First-principles data

According to N12-SX, Mg6ZnAl (space group No. 200) has a calculated electronic band gap of 0.0 eV.
At the LDA level, Ru7Ir (space group Fmm2) shows a calculated electronic band gap of 0.0 eV.
As measured, unstrained PbHfO3 (perovskite, Pbam) has a band gap of 3.4 eV (optical measurement). At the HSE06 level, PbHfO3 (space group No. 160) (ε_biax = -2.25% in the (0001) plane, all other strains zero) shows a calculated electronic band gap of 4.1 eV.
At the HSE06 level, CaCdAsH (space group P63mc) (+0.5% uniaxial strain along [11-20]) shows a calculated electronic band gap of 1.8 eV.